Computed values

Calculations on cubic MgLu2Ga in #225 with DFT (PBEsol) yield an E_form of -0.30 eV/atom.
Calculations on neutral antisite aluminum on the nitrogen sublattice (next to 6 Al) in trigonal GaAl2N3 in #164 (24-atom supercell) with HSE06 hybrid DFT (remark: doubtful) yield a calculated largest gap near EF of 0.774 eV, a total spin moment per cell of 0.466 μB and a highest spin moment of any atom of 0.090 μB. In the lab, GaAl2N3 (alloy, P63mc) shows a band gap of 4.87 eV (film, optical transmittance and reflectance).
With DFT-LDA, we obtain for an ultrathin sheet of 1T-hafnium(IV) selenide (thickness of 4 layers) an IP of 5.66 eV.
With DFT (PBE), we obtain for a hexagonal Sr2AgAuBi2(11-20) slab in #187 (thickness t = 7.4 Å) a mean nearest-neighbour distance of 2.973 Å, a slab thickness between the outermost nuclei of 5.521 Å and a minimum interatomic distance of 2.773 Å.